Crystal, Space group, System, Functional, Result, experimental value
copper tungsten selenide (Cu2WSe4), "Pma2, No. 28", -, r²SCAN+D4, net magnetic moment μ 0.00 μB per atom, -
LiSn3, F-43m, -, r2SCAN meta-GGA, formation energy -0.11 eV/atom, -
yttrium zirconium nitride (YZr3N2), "P6_3/mmc, No. 194", -, "a learned potential, which relaxed it where DFT didn't", volume of the structure optimised with an ML potential alone 16.69 Å³ per atom; formation energy E_f from a purely MLIP-based relaxation -1.242 eV/atom; distance to the convex hull for the structure optimised solely with a machine-learnt potential 87 meV atom⁻¹, -
CaMgGe2N4, "I-4, No. 82", -, r2SCAN meta-GGA, largest principal effective mass of holes 2.88 m_0; separation ΔE between the top valence band and the next lower band at the hole band edge 0.27 eV; smallest splitting between the lowest and next conduction bands near the conduction band minimum 1.55 eV; closest approach in energy of the top valence band to the next lower band around the VBM 0.18 eV, -
Os2Pd2Be3 intermetallic, "I4/mmm, No. 139", -, r2SCAN meta-GGA, formation energy -0.38 eV/atom, -
CsKPbSn intermetallic, "C2/c, No. 15", temperature: 300, "Boltzmann equation in PET-MAD, on a structure that the potential relaxed and DFT didn't", "fractional contribution of the wave-like channel to κph at T = 300 K from the BTE using a machine-learning potential (MLP) 31 %; 4ph share of the total scattering rate of heat-carrying phonons at 300 K (phonon BTE with an ML potential) 17 %; phonon mean-free-path at a normalised accumulated thermal conductivity of 0.5 at 300 K (Peierls–Boltzmann equation, ML interatomic potential) 6.5 nm", -
YB3O6, C2/c, -, r²SCAN+rVV10, formation energy -3.00 eV/atom, -
CsSbTe2, "R-3m, No. 166", -, DFT (PBE), average volume per atom 40.5 Å³ per atom, -
lithium uranium chloride (Li2UCl6), "P-31m, No. 162", -, r2SCAN meta-GGA, calculated bandgap energy 0.90 eV, -
NiPtZn2 intermetallic, "Pmmm, No. 47", -, DFT (PBEsol), resistivity of a square wire of width 8 nm at 300 K 11.7 μΩ·cm, -
Zn(CN)2, P-43m, -, r2SCAN meta-GGA, theoretical density 1.91 g/cm3; E_hull (compound itself excluded from the hull) 284 meV atom⁻¹; atomization energy per atom 5.09 eV/atom, "density = 1.852 g/cm³ (C3, cubic)"
lithium manganese telluride (LiMnTe2), "P4/mmm, No. 123", -, r2SCAN meta-GGA, net magnetic moment μ 1.01 μB per atom, -
RbAu intermetallic, "Cmcm, No. 63", -, r²SCAN+rVV10, largest principal effective mass of holes 0.74 m_0; separation ΔE between the top valence band and the next lower band at the hole band edge 2.57 eV; smallest splitting between the lowest and next conduction bands near the conduction band minimum 1.58 eV; closest approach in energy of the top valence band to the next lower band around the VBM 2.36 eV, -
Zr3Nb2Pb3As, P63/mcm, -, "a learned potential, quasi-harmonic to first order, on a structure that the potential relaxed and DFT didn't", thermal expansion coefficient along the c axis at 300 K from a machine-learned potential 11.3 ppm/°C, -
K3NpO4(OH)2, "Pccn, No. 56", -, r2SCAN meta-GGA, average volume per atom 15.0 Å³ per atom, -
Y2O3, R-3c, temperature: 300, Boltzmann equation in r²SCAN, "orientationally averaged κ_lat at 300 K from r2SCAN 13.3 W/(m·K); smallest eigenvalue of the κL tensor at 300 K (r2SCAN-BTE) 12.58 W/(m·K); max/min LTC anisotropy at 300 K (DFT-r2SCAN + BTE) 1.09; mean phonon Γ/ω at 300 K (r2SCAN BTE) 1.6 %; Wigner coherence term as a fraction of the total lattice thermal conductivity at 300 K (r2SCAN, Boltzmann transport) 2 %", Y2O3 (Ia-3): thermal conductivity = 14 W/(m K) (293 K)
anti-CdCl2-type Y2C, -, -, "r²SCAN+rVV10, from the optical spectrum", plasma frequency of the Drude term 2.50 eV, -
LaThBeSi3, Fmmm, -, "phonons alone in r²SCAN, at 300 K", mean free path of conduction electrons at 300 K with the r2SCAN meta-GGA 6.3 nm, -
LuOAt, "Pmmn, No. 59", -, HSE06 hybrid DFT, calculated direct gap Eg^dir 3.52 eV, -
Ba2MoO5, P4mm, -, r2SCAN meta-GGA, formation energy -2.73 eV/atom, -
cerium iridium antimonide (CeIrSb), "P6_3mc, No. 186", -, r2SCAN meta-GGA, theoretical density 10.99 g/cm3; atomization energy per atom 5.47 eV/atom; D(EF) 0.157 per eV per atom, -
Mg2Pd, P-62m, -, r2SCAN meta-GGA, net magnetic moment μ 0.00 μB per atom, -
monoclinic ZrO2, P21/c, -, r²SCAN+rVV10, average volume per atom 11.7 Å³ per atom, volume = 11.70 Å³/atom (diffraction)
Na3Sn2Bi, P4/mmm, -, r²SCAN+rVV10, theoretical density 5.44 g/cm3; E_hull (compound itself excluded from the hull) 71 meV atom⁻¹; atomization energy per atom 2.41 eV/atom; D(EF) 0.39 per eV per atom, -
Sc2ON, "R-3m, No. 166", -, r2SCAN meta-GGA, r2SCAN electron-phonon resistivity at 300 K in the lowest-resistivity direction 10.35 μΩ·cm; ρ_max/ρ_min over crystal directions in r2SCAN 1.3; r2SCAN electron-phonon resistivity at 77 K in the Ziman approximation 0.33 μΩ·cm; temperature coefficient of the phonon-limited resistivity at 300 K in r2SCAN 0.50 % per K; r2SCAN Drude scattering time τ at 300 K 13.3 fs; plasma energy ħω_p (r2SCAN) 5.73 eV, -
Ba3Hg3Si2O8, "C2/m, No. 12", -, r²SCAN+rVV10, theoretical density 5.96 g/cm3; E_hull (compound itself excluded from the hull) 134 meV atom⁻¹; atomization energy per atom 4.99 eV/atom, -
LaO(OH), "Pmn2_1, No. 31", -, optB86b-vdW, formation energy -2.68 eV/atom, -
YBi2S4Br, "C2/m, No. 12", -, r²SCAN+rVV10, formation energy -1.13 eV/atom, -
sodium lithium nitride (NaLi3N), "P3m1, No. 156", -, r²SCAN+rVV10, width of the transparency window above the lowest plasmon 0.00 eV; width of the photon-energy range with indefinite permittivity 0.88 eV; chroma in the L*a*b* color space 16; CIELAB L* 67; a* value -14; b* component in CIE L*a*b* color space -8, -
InOCl, "Pmmn, No. 59", -, r2SCAN meta-GGA, electron band mass 0.35 m_0, -
RaAcIrPt intermetallic, "P3m1, No. 156", -, DFT (PBEsol), theoretical density 12.32 g/cm3; D(EF) 0.30 per eV per atom, -
strontium zinc arsenide (SrZn2As2), "P-3m1, No. 164", "temperature: 300, grain: 50", Boltzmann equation in PET-MAD (on a structure that the potential relaxed and DFT didn't), "phonon mean-free-path at a normalised accumulated thermal conductivity of 0.5 at 300 K (Peierls–Boltzmann equation, ML interatomic potential) 45.2 nm; mean LTC in 50 nm grains at 300 K from Boltzmann transport calculations using a machine-learned force field 2.6 W/(m·K)", -